Calculated properties

Ti2Ir in #139 was studied in rev-vdW-DF2, where its ΔHf equals -0.72 eV/atom.

Within HSE06, Ca2H2BrI in #99 is found to have a Debye temperature ΘD from the average sound velocity of 187.6 K.

Li2CsCl3 in #71 was studied in HSE06+BSE, where its Eb (lowest direct exciton) equals 0.933 eV, its excitation energy of the lowest-lying bright excitonic state equals 5.723 eV and its refractive index n at 589 nm with electron-hole interaction equals 1.742.

ordered ZnS0.5Te0.5 in #156 was studied in PET-OMAD-S (machine-learned potential), where its atomic volume equals 23.5 A^3/atom.

CdIn2SiO6 in R3 was studied in SCAN, where its computed E_gap equals 1.97 eV.

Within r²SCAN+SOC, Mg4PtCu in #97 is found to have an atomic volume of 18.1 A^3/atom.

TlScF6 in #148 (+3.6% axial strain in the [0001] direction) was studied in M06-SX, where its computed E_gap equals 6.70 eV.

CdHg2Zn2Se5 in #160 (under biaxial strain of +3.6% in the (0001) plane) was studied in r²SCAN+D4, where its E(ε) − E(0) equals 18.49 meV/atom and its direction-averaged in-plane stress σip (positive for tension) equals 3.045 GPa.

Within PBEsol, Ni2In in #227 is found to have an atomic volume of 13.4 A^3/atom. In experiments on Ni2In (P63/mmc), the volume is 12.97 Å³/atom (diffraction).

Within PBEsol, GaAlNP in #156 (+4.5% axial strain in the [0001] direction) is found to have an atomic volume of 15.8 A^3/atom.

BaCaTe2 in P63/mmc was studied in PET-MAD-S 1.6+D3(BJ) (machine-learned potential), where its atomic volume equals 36.9 A^3/atom.

Within DSH, Au2ZnSiSe2S2 in #5 (at the lattice parameters of Ag2ZnSiSe2S2) is found to have a computed Eg^dir of 2.501 eV.